Computed values

1. PbMoY [P4/nmm], in the YMoGe lattice: HSE06 calculated band gap 0.0 eV
2. hexagonal diamond Si [P63/mmc], +0.5% uniaxial strain along [0001]: HLE17 calculated band gap 1.5 eV; vs expt.: unstrained Si (4-layer polytype, P63/mmc): band gap = 1.2 eV (optical transmission)
3. Sc3In2AlN6 [P-3m1]: HISS calculated band gap 3.3 eV
4. Sr6SiGeO2 [Imm2], at 1 GPa: HSE06 calculated band gap 0.6 eV
5. ZnRu3V2 [P4/mmm], uniaxial strain ∥ [001]: -2.4%, transverse dimensions constant: r2SCAN calculated band gap 0.0 eV
6. Cs2CaCl4 [I4/mmm]: HSE06 calculated band gap 6.4 eV
7. InCu2 [Fd-3m]: HSE06 calculated band gap 0.0 eV
8. Pt6VTa [Cmmm], under biaxial strain of +2.4% in the (001) plane, other dimensions fixed: HSE12s calculated band gap 0.0 eV
9. Cu3Ru5 [P-6m2]: HSEsol calculated band gap 0.0 eV
10. monoclinic Ag2CO3, at 5 GPa: CAM-B3LYP calculated band gap 5.3 eV; vs expt.: Ag2CO3 (P21/m): optical gap = 2.36 eV (from a Tauc plot for an indirect gap, at an unstated temperature, by diffuse reflectance, on a powder)
11. Ba2IrNiO6 [Fm-3m]: HISS calculated band gap 2.3 eV
12. Ba3Sc2Cu2O5S2 [I4/mmm]: LDA calculated band gap 1.6 eV; vs expt.: band gap = 3.27 eV (powder, diffuse reflectance)